crystal, space group, system, expt., functional, remark, result
Ta4W3, Cm, -, -, EAM (force field), -, lowest optical phonon at the zone centre (negative if imaginary) 92.44 cm⁻¹
SrTiO₃ (strontium titanate), Imma, "nitrogen-on-oxygen substitution (5-fold site), 4.17% N substitution", "undoped SrTiO3 (perovskite, Pm-3m): band gap 3.27 eV", GW (G0W0 from HSE06), doubtful, calculated widest gap near the Fermi level 1.743 eV
CsGaBr₄ (cesium tetrabromogallate), Pnma, "(001) surface plane, 10.0 Å slab", -, TASK, -, electron affinity 2.47 eV
La4NiPt3Sn2, Cm, -, -, vdW-DF-cx, doubtful: it includes the strain energy of another functional's geometry, energy of mixing from La2Ni2Sn and La2Pt2Sn in the Cmmm structure -6.045 meV/atom